When WFe$_{2}$Pt (I$\bar{4}$m2, No. 119) is calculated with EAM (force field), the lowest optical phonon at the zone centre (negative if imaginary) is 125.5 cm⁻¹. We ran PET-OMat-S (machine-learned potential) on FeNbF6 (Fm-3m) and found that its longitudinal speed of sound in a polycrystal is 5.670 km/s, its transverse speed of sound in a polycrystal is 2.678 km/s and its elastic Debye temperature is 348.3 K. When Pt3Al5 (C2/m) is calculated with EAM (force field) (remark: doubtful: it relaxed to a cell whose proportions differ from the given one's by over 8%), the bulk modulus is 160 GPa. When BaNiSe2O8 (R-3) is calculated with PBE0, the magnetic moment is 0.17 μB/atom. When CoCuP (F$\bar{4}$3m, No. 216) (constrained to the CoCuAs lattice) is calculated with LDA, the magnetic moment is 0.00 μB/atom. When In2Ga3Al2As7 (R3m) is calculated with r2SCAN, the electron effective mass is 0.05 m_e. We ran LDA on W$_{2}$N$_{3}$ (P6$_{3}$/mmc, No. 194) (+3.6% uniaxial deformation along [0001]) and found that its density of states within about 0.2 eV of the Fermi level is 0.424 states/eV per atom. When LiCd3Ta2Pd18 (I4mm) is calculated with PBEsol, the density of states within about 0.4 eV of the Fermi level is 0.732 states/eV per atom. We ran PET-OMat-S (machine-learned potential) on Al$_{2}$NP (R3m, No. 160) and found that its volume is 15.2 Å³/atom. We ran PET-OMat-S (machine-learned potential) on Na$_{2}$MnSnSe$_{4}$ (I$\bar{4}$, No. 82) (+1.2% uniaxial deformation along [001]) (remark: doubtful: it relaxed to a cell whose proportions differ from the given one's by over 8%) and found that its volume is 30.2 Å³/atom. When Zr$_{9}$Pd$_{11}$ (I4/m, No. 87) (under an applied pressure of 4 GPa) is calculated with r2SCAN, the lattice constant a is 10.30 Å, the lattice constant c is 6.764 Å, the density is 9.209 g/cm³ and the mean distance to the nearest neighbour is 2.751 Å. When Zr9Pd11 (I4/m) at ambient pressure is measured, a = 10.31, c = 6.94 Å. When Ca3LaTe4 (Cmmm) is calculated with LAK, the theoretical band gap is 0.00 eV.